B7As3Bi4 (space group R3m) by PET-OMAD-S (machine-learned potential) (remark: without LO-TO splitting) -> highest optical phonon frequency at Γ 664 cm-1
NbV2C (space group Cmcm) by PET-OMat-S (machine-learned potential) (remark: without LO-TO splitting) -> highest optical phonon frequency at Γ 533 cm-1
Zr2Sn (space group I4/mmm) by PET-MAD-S 1.6 (machine-learned potential) (remark: without LO-TO splitting) -> highest optical phonon frequency at Γ 230 cm-1
ordered Hg0.5Zn0.5S (space group P63mc) by PBEsol (remark: without LO-TO splitting) -> highest optical phonon frequency at Γ 331 cm-1
FeCu2Ga3 (space group P4/mmm) by HSE06 (remark: without LO-TO splitting) -> highest optical phonon frequency at Γ 251 cm-1
C48H20Cl4 (space group P-1) by rVV10 (remark: without LO-TO splitting) -> highest optical phonon frequency at Γ 3178 cm-1
CaZnBiSb (space group I4/mmm) by PBEsol (remark: without LO-TO splitting) -> highest optical phonon frequency at Γ 179 cm-1
Ca2MgPt4Ge3 (space group P-4m2) by PBEsol (remark: without LO-TO splitting) -> highest optical phonon frequency at Γ 295 cm-1
Ca2Al2Te5 (space group P-3m1) by PET-MAD-S 1.6+D3(BJ) (machine-learned potential) (remark: without LO-TO splitting) -> highest optical phonon frequency at Γ 414 cm-1
Mg3MoO6 (space group C2/m) by PET-OMAD-S (machine-learned potential) (remark: without LO-TO splitting) -> highest optical phonon frequency at Γ 792 cm-1
MgTiAu4 (space group Cmmm) by HSE06 (remark: without LO-TO splitting) -> highest optical phonon frequency at Γ 263 cm-1
ordered Hg0.6Cd0.4S (space group R-3m) by PET-OMat-S (machine-learned potential) (remark: without LO-TO splitting) -> highest optical phonon frequency at Γ 228 cm-1
wurtzite indium nitride (space group P63mc), +1.5% biaxial strain in the (0001) plane by PET-OMat-S (machine-learned potential) (remark: without LO-TO splitting) -> highest optical phonon frequency at Γ 526 cm-1 [observed: InN (F-43m): highest zone-centre phonon = 457 cm⁻¹ (film, Raman scattering)]
Hf2Co2Zn (space group P4/mbm) by PET-OMat-S (machine-learned potential) (remark: without LO-TO splitting) -> highest optical phonon frequency at Γ 237 cm-1
C2H6Cd (space group P21/c), at 2 GPa by rVV10 (remark: without LO-TO splitting) -> highest optical phonon frequency at Γ 3087 cm-1
Sc5Ag4Sn (space group P4/mmm) by MACE-MPA-0 (machine-learned potential) (remark: without LO-TO splitting) -> highest optical phonon frequency at Γ 180 cm-1
HfNbN (space group P4/nmm) by HSE06 (remark: without LO-TO splitting) -> highest optical phonon frequency at Γ 529 cm-1
NaP3O4Br2 (space group Amm2) by MACE-MPA-0 (machine-learned potential) (remark: without LO-TO splitting) -> highest optical phonon frequency at Γ 582 cm-1
Ba2SrIn3Si3H3 (space group R3) by MACE-MPA-0 (machine-learned potential) (remark: without LO-TO splitting) -> highest optical phonon frequency at Γ 981 cm-1
SrAg2Sn3 (space group P6/mmm) by PET-OMat-S (machine-learned potential) (remark: without LO-TO splitting) -> highest optical phonon frequency at Γ 153 cm-1
Fe3Ir13 (space group Amm2) by PET-OMat-S (machine-learned potential) (remark: without LO-TO splitting) -> highest optical phonon frequency at Γ 210 cm-1
CsMg3CdAs3 (space group Pmm2) by PBEsol (remark: without LO-TO splitting) -> highest optical phonon frequency at Γ 299 cm-1
Sb3AlN2As2 (space group P3m1) by HSE06 (remark: without LO-TO splitting) -> highest optical phonon frequency at Γ 738 cm-1
FeW3 (space group Fm-3m) by EAM (force field) (remark: without LO-TO splitting) -> highest optical phonon frequency at Γ 228 cm-1